Cs2BaTa2O7 in I4/mmm | r2SCAN+rVV10 | V/N 16.2 Å^3/atom
CsRbSiTe3 in P2/m | r2SCAN+rVV10 | V/N 41.9 Å^3/atom
BaInCl in R-3m | r2SCAN+rVV10 | V/N 34.0 Å^3/atom
tantalum(IV) sulfide in P63/mmc, no spin | r²SCAN | V/N 20.4 Å^3/atom; vs measured: TaS2 (P63/mmc): volume = 19.18 Å³/atom (diffraction)
VNiB3 in Pmma | r²SCAN | V/N 7.8 Å^3/atom
CaMg2Te3 in P63/mmc | r2SCAN+rVV10 | V/N 28.0 Å^3/atom
LiNi2Si in Fm-3m | r²SCAN | V/N 10.3 Å^3/atom
CuPt2O3 in P2/m | r²SCAN | V/N 12.2 Å^3/atom
Y7BiN7 in P4/mmm | r²SCAN | V/N 15.8 Å^3/atom
LiNdCl4 in I41/a | r2SCAN+rVV10 | V/N 23.5 Å^3/atom
orthorhombic MgSiN2 in Pna21 | r2SCAN+rVV10 | V/N 10.6 Å^3/atom
UAuSn in P63mc | r²SCAN | V/N 24.6 Å^3/atom